When TiO2 (P42/mnm) is measured, the ionisation energy is 7.67 eV (single crystal, (110) face, UPS work function plus XPS valence-band edge). We ran DFT (PBE) on a (100) slab of rutile (TiO₂) (6.9 Å film) and found that its valence band maximum below the vacuum level is 7.81 eV.
When a (010) slab of Hf₂CN (C2/m) (8.1 Å film) is calculated with rev-vdW-DF2 (remark: doubtful: it includes the strain energy of another functional's geometry), the surface energy σ is 3.68 J m⁻².
When the (11-20) surface of MnSiSb2 (P3m1) (5.9 Å film) is calculated with vdW-DF2, the net spin moment is 0.25 μB/atom.
We ran DFT (PBE) on a neutral missing Zn atom (site 3 of 5) in CdZn₅S₆ (P3m1) (36-atom cell) (remark: doubtful: the moment doesn't fit the electron count, so bands are partly filled on this k-mesh) and found that its calculated width of the largest electronic gap close to EF is 1.587 eV and its calculated highest occupied to lowest unoccupied eigenvalue gap is 0.000 eV.
As measured, Al0.25Ga0.75N (alloy, amorphous) has an optical gap of 4.1 eV (film, from transmission cutoff near 300 nm, UV-visible transmission). When AlGa3N4 (P-43m) is calculated with DFT (PBEsol), the calculated width of the largest electronic gap close to EF is 2.314 eV and the calculated highest occupied to lowest unoccupied eigenvalue gap is 2.314 eV.
When NiCuAl (I4mm) is calculated with MACE-MPA-0 (machine-learned potential), the c44 is 101.8 GPa and the Hill-averaged Poisson ratio is 0.381.
When TaNb₂N₅ (Cmc2₁) is calculated with MACE-MPA-0 (machine-learned potential), the ΔHf is -0.92 eV atom⁻¹.
We ran DFT (PBE) on the (11-20) surface of CaBe2CS (P3m1) (5.1 Å film) and found that its valence band maximum below the vacuum level is 3.33 eV.
We ran MACE-MPA-0 (machine-learned potential) on a neutral Ga interstitial in GaAl₂AsSb₂ (P1) (24-atom cell, from the pure elements) and found that its defect formation enthalpy ΔHf is 1.28 eV.
We ran DFT (PBE) on a (11-20) slab of ScNbCo₂Sb₂ (R3m) (8.3 Å film) and found that its valence band maximum below the vacuum level is 4.11 eV.
Experimentally, Al (Fm-3m) has a mean surface energy of 0.98 J/m² (solid-vapor surface). We ran PW91 on a (10-10) slab of hexagonal close-packed Al (12.3 Å film) (remark: doubtful: it includes the strain energy of another functional's geometry) and found that its surface energy σ is 0.75 J m⁻².
When the (110) surface of rock-salt TiN (Fm-3m) (6.0 Å film) is calculated with MACE-MPA-0 (machine-learned potential), the surface energy σ is 2.62 J m⁻².